Calculated properties

Task: estimate the DFT-PBE result for In7AlAs8 (P-42m).
Answer: volume 28.8 Å³/atom

As measured, MgCr2O4 (Fd-3m) has an ordered moment of 2.63 μB (for Cr, 4.2 K).
Q: What does DFT-PBEsol give for MgCr2O4 (Fd-3m) (remark: not the ground state)?
A: The largest spin moment on one atom is 2.716 μB.

Task: estimate the Stillinger-Weber (force field) result for Hg2ZnSSe2 (Cm).
Answer: lowest optical phonon at the zone centre (negative if imaginary) 60.05 cm⁻¹

Task: estimate the DFT (LDA) result for Co2Ni (P-3m1).
Answer: magnetic moment 1.24 μB/atom

Q: What does DFT-PBEsol give for Ga2NP (R-3m)?
A: The volume is 12.9 Å³/atom.

Experimentally, MnO2 (P42/mnm) has a volume of 9.21 Å³/atom (diffraction).
Task: estimate the MACE-MPA-0 (machine-learned potential) result for β-MnO2 (P42/mnm).
Answer: volume 9.8 Å³/atom

Task: estimate the rev-vdW-DF2 result for W3MoTe8 (Pmm2) (ε_biax = +3% in the (010) plane).
Answer: mean in-plane stress, positive in tension 4.141 GPa

Task: estimate the DFT-r2SCAN result for Al3InN4 (I4/mmm) (uniaxial strain ε = -1.2% along [001]).
Answer: electron effective mass 0.34 m_e

Task: estimate the DFT-PBEsol result for indium (In) (R-3m) (remark: doubtful).
Answer: density of states within about 0.4 eV of the Fermi level 0.454 states/eV per atom

Task: estimate the DFT-PBEsol result for Ag2CuSn (P3m1).
Answer: formation energy 0.15 eV/atom

Task: estimate the PET-MAD-S 1.6 (machine-learned potential) result for Ta2W2MoN5 (P3m1).
Answer: elastic constant C44 78.68 GPa

Q: What does DFT-PBEsol give for PdNi (R-3m) (ε_biax = +0.75% in the (0001) plane)?
A: The volume is 12.8 Å³/atom.

Q: What does DFT-PBEsol give for PdIrGe (P6_3/mmc)?
A: The formation energy is -0.12 eV/atom.

Task: estimate the PET-OMat-S (machine-learned potential) result for B2Al3N5 (R3m).
Answer: volume 8.8 Å³/atom

Task: estimate the DFT-PBEsol result for Li6S2HBr (C2).
Answer: volume 17.1 Å³/atom

Q: What does DFT-r2SCAN give for Pt4SiGe3 (Pm) (ε_biax = +2% in the (001) plane)?
A: The lattice constant a is 5.861 Å, the lattice constant b is 3.748 Å, the lattice constant c is 5.980 Å, the density is 12.97 g/cm³, the mean distance to the nearest neighbour is 2.466 Å and the shortest distance from Pt to its first shell of neighbours is 2.395 Å.

Q: What does DFT-PBE give for hcp tantalum (P6_3/mmc)?
A: The density of states within about 0.2 eV of the Fermi level is 1.302 states/eV per atom and the energy relative to the bcc structure is 275.6 meV/atom.

Measurements on Ni (Fm-3m) find a shear modulus of 78.5 GPa (mean of published measurements), a Young's modulus of 207 GPa and a C44 of 124.7 GPa (single crystal, 293 K, adiabatic).
Q: What does DFT-PBEsol give for face-centered cubic nickel?
A: The density of states within about 0.2 eV of the Fermi level is 1.663 states/eV per atom, the mean Fermi velocity is 2.838 10⁵ m/s, the spin polarisation near the Fermi level is -79.33 %, the shear modulus (Hill average) is 106.5 GPa, the Young's modulus (Hill average) is 276.4 GPa and the elastic constant C44 is 146.4 GPa.

Q: What does PBE+D3(BJ) give for Mo2Se3Te (P3m1) (uniaxial strain ε = +2.4% along [11-20])?
A: The energy relative to the unstrained cell is 5.456 meV/atom and the uniaxial stress, positive in tension is 3.496 GPa.

Task: estimate the DFT-PBE result for rock-salt titanium nitride (uniaxial strain ε = +1.5% along [111]).
Answer: lowest optical phonon at the zone centre (negative if imaginary) 494.0 cm⁻¹

Task: estimate the revPBE result for Pt2Co3AgAl6 (P-3m1).
Answer: density of states within about 0.4 eV of the Fermi level 0.477 states/eV per atom, spin polarisation near the Fermi level -8.49 % and largest spin moment on one atom 1.038 μB

Task: estimate the DFT-r2SCAN result for HfZr2TiO8 (P-4m2) (at 16 GPa).
Answer: theoretical band gap 2.75 eV

In experiments on unstrained Co (P63/mmc), the ordered moment is 1.71 μB (powder, for Co).
Q: What does DFT-r2SCAN give for hcp cobalt (P6_3/mmc) ((0001) plane strained biaxially by -4.5%, remaining dimensions unchanged)?
A: The density of states within about 0.2 eV of the Fermi level is 0.744 states/eV per atom, the mean Fermi velocity is 3.926 10⁵ m/s, the spin polarisation near the Fermi level is -69.91 % and the largest spin moment on one atom is 1.891 μB.

Q: What does DFT-PBEsol give for Fe2PtNi (P4mm) (uniaxial strain ε = +3% along [001])?
A: The volume is 12.3 Å³/atom.